First-principles data

- ζ′-SnAu5: PBE cell volume per atom 18.9 Å^3/atom; vs experiment: volume = 17.88 Å³/atom (diffraction)